First-principles data

| compound | space group | case | observed | functional | remark | result |
|---|---|---|---|---|---|---|
| La2Pd2GeAs | P-6m2 | - | - | GGA-PBEsol | without LO-TO splitting | highest-frequency Γ mode without LO–TO splitting 216 cm-1 |
| Ba2Rh2Zn | R-3m, no. 166 | (0001) biaxial strain, ε = -0.8% | - | TASK | - | density of states N(E) averaged over approximately E_F ± 0.2 eV 0.509 states/eV per atom |
| Cs2SrSn2Se4 | C2/m, no. 12 | - | - | PET-MAD-S 1.6 (machine-learned potential) | - | compression modulus 20 GPa |
| 3R-molybdenum diselenide | - | - | MoSe2 (R3m): optical gap 1.54 eV (nanostructure, 1 layer, photoluminescence) | AK13 | - | computed energy band gap 1.13 eV |
| MoPt2Zn | P4/mmm, no. 123 | in the unit cell of MoRh2Zn | - | GGA-PBEsol | without LO-TO splitting | highest-frequency Γ mode without LO–TO splitting 256 cm-1 |
| LiFeCl6 | P-1, no. 2 | - | - | GGA-PBEsol | - | Voigt–Reuss–Hill shear modulus 11.11 GPa; Young's modulus (Voigt–Reuss–Hill average) 28.65 GPa; ω_max(Γ) of the simulation cell 343.9 cm-1; maximum atom-resolved spin moment 2.163 μ_B; Voigt-Reuss-Hill Poisson ratio ν_VRH 0.289; speed of sound (longitudinal, polycrystalline) 3.618 km/s |
| Cd2HgS2Te | Imm2 | - | - | LDA | - | enthalpy of formation -0.48 eV per atom |
| PdNiGe | P4/nmm | -1% uniaxial strain along [001] | - | rMS-RPBEl | - | density of states N(E) averaged over approximately E_F ± 0.2 eV 0.161 states/eV per atom; elastic strain energy 0.759 meV per atom; σ (uniaxial, tension positive) -2.111 GPa |
| yttrium orthoaluminate | R-3c, no. 167 | - | YAlO3 (Pnma): refractive index 1.938 (at 589 nm) | HSE06+BSE | - | n(589 nm) with excitonic effects 2.020 |
| BaSrTe2O8 | R-3, no. 148 | - | - | MACE-MPA-0+D3(BJ) (machine-learned potential) | - | compression modulus 45 GPa |
| ordered AlP0.75As0.25 | I-42m, no. 121 | uniaxial strain ∥ [001]: +1.2% | - | DD-r2SCANH | - | computed min. direct gap 2.453 eV |
| zirconium disulfide | P63mc, no. 186 | - | ZrS2 (hexagonal, P-3m1): density 3.82 g/cm³ (theoretical density) | HSE06+D3 | - | lattice parameter a 3.663 angstrom; unit-cell edge length c 12.12 angstrom; density ρ 3.665 g/cm3; average nearest-neighbor distance 2.556 angstrom; shortest S nearest-neighbour distance 2.556 angstrom; distance from sulfur to the furthest atom in its first coordination sphere 2.556 angstrom |